{"formula": "CsCl-type RbI", "sg": "Pm-3m", "lab value": "RbI (B1, Fm-3m): formation enthalpy = -333.9 kJ/mol (298.15 K)", "xc": "r2SCAN+rVV10", "formation energy [eV per atom]": -1.71}
{"formula": "cubic MoO3", "sg": "I23, #197", "lab value": "MoO3 (orthorhombic alpha-MoO3, Pnma): smallest direct gap = 3.2 eV (nanostructure, diffuse reflectance spectroscopy)", "xc": "HSE06 hybrid DFT", "calculated least direct gap [eV]": 2.88}
{"formula": "hexagonal TcRh2", "sg": "P63/mmc, #194", "xc": "r2SCAN meta-GGA", "phonon-limited resistivity at 300 K along the best direction [μΩ cm]": 8.92, "ratio of the highest to the lowest resistivity by direction": 3.19, "phonon-limited resistivity at 77 K by Ziman's formula in r2SCAN [μΩ cm]": 1.43, "rise of the phonon-limited resistivity with temperature at 300 K in r2SCAN [% per K]": 0.373, "Drude lifetime of the electrons at 300 K in r2SCAN [fs]": 7.6, "plasma energy in r2SCAN [eV]": 7.45}
{"formula": "D022-TiGa3", "xc": "r2SCAN meta-GGA", "resistivity at 300 K of a square wire 8 nm wide in r2SCAN [μΩ cm]": 28.3}